Simulation summary

Ga4PtNi3 in R3, rhombohedral by r²SCAN => cell volume per atom 13.0 Å³/atom
Sn7ZrO16 in Immm, orthorhombic by HSE06, of the electrons alone, at long wavelengths => optical anisotropy Δn 0.104, refractive index 1.985
La3BaTe4 in R-3m, rhombohedral by r²SCAN+rVV10 => width of the hyperbolic energy window 0.00 eV, CIELAB chroma 16, CIE 1976 lightness (L*) 42, a* (redness/greenness) 15, colour coordinate b* -6, minimum ħω_p over polarizations 2.59 eV
Sn4SbTe3 in I4/mmm, tetragonal by r²SCAN, from the optical spectrum => plasma frequency ω_p of the free electrons 4.02 eV
SiTe2 in C2/c, temperature: 600, bands: hse06, carriers: electrons, doping: 19 by strained cells' stresses (r²SCAN+rVV10) => longitudinal modulus M passed to AMSET 39 GPa
chalcopyrite SnMgAs2 in I-42d, tetragonal by r²SCAN+rVV10 => mass per unit volume 4.45 g cm⁻³, energy above the lowest-energy combination of other phases -23 meV per atom, cohesion energy 3.24 eV per atom
Zn2InGaO5 in P63/mmc by Boltzmann equation in r²SCAN => r2SCAN coherence fraction κ_C/(κ_P + κ_C) at 300 K 1.15 %, lattice thermal conductivity anisotropy ratio κ_max/κ_min at 300 K (BTE, r2SCAN) 1.81, r2SCAN BTE phonon thermal conductivity κ_ph in the direction of poorest heat conduction at 300 K 15.14 W/(m·K), mode-averaged phonon linewidth normalized by frequency at 300 K with the r2SCAN meta-GGA 1.3 %, direction-averaged lattice contribution to the thermal conductivity at 300 K from Boltzmann transport theory at the r2SCAN level 23.28 W/(m·K)
ordered ZnSiAs1.5P0.5 in C2, monoclinic by HSEsol (remark: without LO-TO splitting) => highest phonon wavenumber at q = 0 (without LO–TO splitting) 477 1/cm
hexagonal palladium monotelluride by r²SCAN+rVV10 => spin polarization of the current (negative for minority spin) 0.00 %, RMS Fermi velocity v_F,rms 6.35 10⁵ m/s, minimum directional plasma frequency 5.08 eV, resistivity–mean free path product 11.3 10⁻¹⁶ Ω m², resistivity × electron MFP, best axis 8.1 10⁻¹⁶ Ω m², ρ × λ (worst-case axis) 14.1 10⁻¹⁶ Ω m²
tetragonal perovskite strontium tin oxide by r²SCAN => net magnetic moment μ 0.00 μB/atom
AlSiCN in P3m1 by r²SCAN => r2SCAN electron-phonon coupling constant λ at a doping of 0.05 holes per atom 0.36, r2SCAN ω_ln for hole doping of 0.05 per atom 51.0 meV, anisotropic T_c at a doping of 0.05 holes per atom (r2SCAN) 1.6 K, superconducting critical temperature T_c at a hole concentration of 0.05 per atom in r2SCAN 1.0 K
Ta2Te3 in C2/m by r²SCAN+rVV10 => cell volume per atom 26.5 Å³/atom [lab value: volume = 25.83 Å³/atom (diffraction)]
TaSb2 (tantalum diantimonide) in C2/m, monoclinic by r²SCAN => net magnetic moment μ 0.00 μB/atom
Cu8Ge in I4/mmm by r²SCAN, for the best-conducting or the mean polarisation => first plasmon energy E_p (best-conducting or mean polarisation) 12.36 eV
Cd2AgBO4 in I-42m, tetragonal by HSE06 => net magnetic moment μ 0.00 μB/atom
ordered Mg0.5Cd0.5SnAs2 in I-4, tetragonal by HSE06 => calculated smallest valence-to-conduction band separation at the same k-point 0.78 eV